crystal; space group; case; theory; remark; result; observed
Cd2PtZn; P4/mmm; -3.6% biaxial strain in the (001) plane; DFT-PBEsol; -; mean atomic volume 16.8 Å³ per atom; -
Na2NbO6Ta; No. 25; -; DFT-PBEsol; -; "volumetric mass density 5.630 g/cm³; mean NN distance 2.054 Å; lattice parameter a 3.923 Å; cell length b 7.847 Å; lattice parameter c 3.984 Å; shortest interatomic distance involving Nb 1.855 Å"; -
GeSiTi; No. 43; +0.8% biaxial strain in the (001) plane; DFT-PBE; -; "electronic density of states near the Fermi level (within about 0.2 eV) 0.369 states/eV per atom; energy relative to the unstrained structure 2.198 meV atom⁻¹; avg. in-plane stress (+ = tension) 2.854 GPa"; -
HfO8TaTi2; No. 44; -; WC; -; net magnetic moment μ 0.08 μB/atom; -
MgZn6O7; R3m; +1% biaxial strain in the (0001) plane; rigid-ion Morse (force field); -; mean atomic volume 11.9 Å³ per atom; -
YMnSi; P4/nmm; -; DFT-PBEsol; -; "electronic density of states near the Fermi level (within about 0.2 eV) 0.816 states/eV per atom; near-EF spin polarization -39.67 %; maximum site-projected spin moment 1.956 μ_B"; -
klockmannite CuSe; -; +1.5% biaxial strain in the (0001) plane; DFT-PBEsol; -; electronic density of states near the Fermi level (within about 0.4 eV) 0.368 states/eV per atom; -
GeSeSn2Te2; No. 164; -0.8% biaxial strain in the (0001) plane; BLYP; doubtful; energy relative to the unstrained structure 0.927 meV atom⁻¹; -
GeSiO4; P21; at 8 GPa; DFT (LDA); -; calculated min. direct gap 4.447 eV; -
ferberite (FeO4W); No. 13; -; DFT-PBEsol; -; mean atomic volume 10.8 Å³ per atom; volume = 11.13 Å³/atom (diffraction)
BiSe4V; No. 187; +1.5% biaxial strain in the (0001) plane; LAK; -; calculated electronic band gap 0.00 eV; -
Sc4InN5; Immm; +3% biaxial strain in the (001) plane; DFT-PBEsol; -; "energy relative to the unstrained structure 27.26 meV atom⁻¹; avg. in-plane stress (+ = tension) 12.39 GPa"; -
SnTiS4; P3m1; -; GW (G0W0@PBE); -; calculated electronic band gap 1.36 eV; -
FeNi; No. 187; -2.4% uniaxial strain along [1-100]; DFT-PBEsol; -; net magnetic moment μ 1.54 μB/atom; unstrained Fe0.5Ni0.5 (alloy, Fm-3m): saturation moment per atom = 1.69 μB (experimental value quoted from Swartzendruber et al.)
Bi2CrNiO6; C2/c; -; PBE+U; -; E_form -1.67 eV atom⁻¹; -
Al3GaIn2N6; No. 8; -0.75% biaxial strain in the (001) plane; DFT-PBEsol; -; calculated electronic band gap 1.68 eV; -